Calculated properties

cubic YSn₃ | DFT-PBEsol | lattice constant a 4.6454 Å [experiment: a = 4.667 Å (experimental value quoted from Kawashima et al.)]